According to GGA-PBE, Li2GaAlO4 [#12] has a CBM effective mass of 0.46 m₀. At the GGA-PBEsol level, hexagonal Ni2In (remark: doubtful) shows an electronic density of states near the Fermi level (within about 0.2 eV) of 0.624 states/eV per atom. According to revPBE, tantalum pentoxide [#59] (+1.5% uniaxial strain along [001], other dimensions held) has a CBM effective mass of 0.47 m₀. At the DFT-LDA level, Cd3Mg3S5Se [#156] shows a calculated direct gap Eg,dir of 1.455 eV. According to GGA-PBE, L10 NiCu [P4/mmm] (remark: doubtful) has an electronic density of states near the Fermi level (within about 0.2 eV) of 1.209 states/eV per atom. According to WC, LiBeBi [P4/nmm] has a V/N of 18.9 A^3/atom. At the GGA-PBEsol level, HfZrTi2O8 [C2/m] shows an a-axis lattice constant of 9.414 Å, a length of lattice vector b of 6.194 Å, a unit cell dimension c of 4.707 Å, a density of 5.971 g/cm³, a mean NN distance of 1.984 Å and an interaxial angle β in the conventional cell of 90.50 degrees. According to PET-MAD-S 1.6 (machine-learned potential), titanium dioxide-II (+1% uniaxial strain along [001], other dimensions held) (remark: without LO-TO splitting) has an ω_max(Γ) of 790 cm^-1. Measurements on unstrained TiO2 (rutile, P42/mnm) find a highest zone-centre phonon of 826 cm⁻¹ (single crystal, B2g mode). At the GGA-PBE level, Ti2NbHfSi4 [#47] shows a calculated energy gap of 0.00 eV. At the GGA-PBEsol level, titanium orthosilicate [#65] (remark: without LO-TO splitting) shows an ω_max(Γ) of 849 cm^-1. At the PET-MAD-S 1.6+D3(BJ) (machine-learned potential) level, Li4AgF5 [C2/m] shows a bulk modulus B of 63 GPa. According to WC, Mg2SnGeO6 [#146] (at 2 GPa) has a calculated energy gap of 3.23 eV. At the GGA-PBE level, TaNb2WC2 [#156] (-1% biaxial strain in the (0001) plane) shows an electronic density of states near the Fermi level (within about 0.4 eV) of 0.388 states/eV per atom, an elastic strain energy of 4.518 meV per atom and a mean in-plane stress (negative in compression) of -5.275 GPa. At the PET-OMAD-S (machine-learned potential) level, cubic cesium antimonide (+2.4% biaxial strain in the (110) plane) (remark: without LO-TO splitting) shows an ω_max(Γ) of 74 cm^-1. At the PBE+U level, cesium europium chloride [#62] shows a V/N of 36.4 A^3/atom. At the PBEsol+D3(BJ) level, In2GaAlO6 [#146] (remark: doubtful: it includes the strain energy of another functional's geometry) shows a heat of formation of -2.11 eV atom⁻¹. At the GGA-PBE level, Sr2TiSnO6 [#87] (+1.2% biaxial strain in the (001) plane) shows an elastic strain energy of 2.845 meV per atom and a mean in-plane stress (negative in compression) of 3.124 GPa. At the GGA-PBEsol level, aluminum nitride shows a CBM effective mass of 0.30 m₀. At the PET-OMat-S (machine-learned potential) level, Cs2LiTe3 [#63] (remark: without LO-TO splitting) shows an ω_max(Γ) of 377 cm^-1. At the PET-OMat-S (machine-learned potential) level, MoGeSi [#107] shows a bulk modulus B of 175 GPa. At the DFT-LDA level, GaAlNP [#156] (remark: without LO-TO splitting) shows an ω_max(Γ) of 671 cm^-1. At the GGA-PBEsol level, distrontium cuprate [#71] (+1.5% biaxial strain in the (001) plane) shows an a-axis lattice constant of 3.547 Å, a length of lattice vector b of 3.975 Å, a unit cell dimension c of 12.40 Å, a density of 5.446 g/cm³, a mean NN distance of 2.112 Å and a shortest Sr nearest-neighbour distance of 2.465 Å. Experimentally, Sr2CuO3 (Immm) has a = 3.496 Å (X-ray powder diffraction, on the paper's own axes). At the r²SCAN level, In2AlN2Sb [#44] shows a heat of formation of -0.13 eV atom⁻¹. At the rev-vdW-DF2 level, TiSn2S3Se3 [#156] (at 0.5 GPa) shows an a-axis lattice constant of 3.662 Å, a unit cell dimension c of 17.67 Å, a density of 5.004 g/cm³, a mean NN distance of 2.598 Å and a mean distance between the titanium site and the 6 closest atoms of 2.586 Å. At the WC level, TiSiC2 [#186] (+1.6% biaxial strain in the (11-20) plane) shows a hole effective mass mh* harmonically averaged over directions of 1.476 m₀. According to GGA-PBEsol, silver [#229] has an electronic density of states near the Fermi level (within about 0.2 eV) of 0.291 states/eV per atom and an average electron speed at the Fermi level of 13.56 10⁵ m/s. According to GGA-PBEsol, wurtzite cadmium sulfide (+1.2% biaxial strain in the (11-20) plane) has a CBM effective mass of 0.12 m₀. In experiments on unstrained CdS (P63mc), the electron mass is 0.21 m_e (average weighted mass). According to DFT-LDA, Pb2STe [#12] (C2/m order) (remark: doubtful: it includes the strain energy of another functional's geometry) has a heat of formation of -0.44 eV atom⁻¹. According to r²SCAN, W4SSe7 [#156] (+2.4% biaxial strain in the (0001) plane) has a calculated energy gap of 0.52 eV. At the DFT-LDA level, GaAlSb2 [#160] (-1% biaxial strain in the (0001) plane) (remark: without LO-TO splitting) shows an ω_max(Γ) of 328 cm^-1. At the LAK level, WHfSi2 [#26] shows an electronic density of states near the Fermi level (within about 0.2 eV) of 0.556 states/eV per atom. According to PET-OMat-S+D3(BJ) (machine-learned potential), ScInN2 [#166] (-0.75% biaxial strain in the (0001) plane) (remark: without LO-TO splitting) has an ω_max(Γ) of 578 cm^-1.